Calculated properties

GGA-PBEsol gives orthorhombic AgGaSTe (space group I2_12_12_1) an atomic volume of 25 Å3/atom.
r²SCAN gives tetragonal zinc tin phosphide (space group P-4m2) (-0.8% (001) biaxial strain) an atomic volume of 22 Å3/atom.
rev-vdW-DF2 gives ScCuCo2C (space group P4/mmm) an atomic volume of 11 Å3/atom.
GGA-PBEsol predicts that wurtzite aluminum phosphide (pressure: 0.5 GPa) has an atomic volume of 20 Å3/atom.
r2SCAN+rVV10 gives tetragonal AlN2Zr (space group I4_1/amd) an atomic volume of 10 Å3/atom.
r²SCAN gives rhombohedral niobium phosphide (space group R3m) an atomic volume of 16 Å3/atom.
r2SCAN+D3(BJ) gives trigonal S2Se2Sn3Te2 (space group P3m1) an atomic volume of 27 Å3/atom.
r²SCAN predicts that tetragonal potassium niobate (space group P4mm) (uniaxial strain ε = -4.5% along [001]) has an atomic volume of 13 Å3/atom. In the lab, unstrained KNbO3 (P4mm) shows a volume of 12.98 Å³/atom (diffraction).
GGA-PBEsol predicts that Zr2ReRh (space group P4/mmm) has an atomic volume of 17 Å3/atom.
OFR2 predicts that TiCr2 (space group Fd-3m) has an atomic volume of 13 Å3/atom. In the lab, TiCr2 (P63/mmc) shows a volume of 14.05 Å³/atom (diffraction).
MS-B86bl gives β-yttrium trialuminide (space group R-3m) an atomic volume of 20 Å3/atom.
SG4 gives orthorhombic Cs2Se3Ti (space group Cmcm) (-2% (010) biaxial strain) an atomic volume of 33 Å3/atom.
HSE12s gives PtGe2 (space group Pnnm) an atomic volume of 17 Å3/atom. In experiments on PtGe2 (Pnnm), the volume is 17.39 Å³/atom (diffraction).
MACE-MPA-0 (machine-learned potential) predicts that trigonal Ge5S5SnTe (space group P3m1) (remark: doubtful: it relaxed to a cell whose proportions differ from the given one's by over 8%) has an atomic volume of 24 Å3/atom.
WC predicts that orthorhombic cesium tetrafluoroaurate (space group Immm) has an atomic volume of 18 Å3/atom.
PET-OMat-S (machine-learned potential) gives trigonal AlAs3Ga2 (space group P31m) an atomic volume of 24 Å3/atom.
HSE gives δ′-niobium nitride (uniaxial strain ε = +0.8% along [0001]) an atomic volume of 11 Å3/atom. In experiments on unstrained NbN (P63/mmc), the volume is 10.55 Å³/atom (diffraction).
HSE06+D3 predicts that trigonal HfS4Sn (space group P3m1) (uniaxial strain ε = +4.5% along [1-100]) has an atomic volume of 24 Å3/atom.
DFT-LDA predicts that rhombohedral CdPb4STe4 (space group R-3m) (+0.8% (0001) biaxial strain) has an atomic volume of 30 Å3/atom.
GFN1-xTB (tight binding) predicts that Ga3AlNAs3 (space group Pmm2) has an atomic volume of 20 Å3/atom.
r²SCAN gives tetragonal Al5CoZr (space group P4/mmm) an atomic volume of 16 Å3/atom.
MS-B86bl predicts that Sc2Co3Al (space group R-3m) has an atomic volume of 14 Å3/atom.
SOGGA predicts that tetragonal Bi2CaMgRb2 (space group P-4m2) has an atomic volume of 38 Å3/atom.
r²SCAN predicts that trigonal Ag2Ga2LaSr (space group P-3m1) (uniaxial strain ε = +1.2% along [11-20]) has an atomic volume of 25 Å3/atom.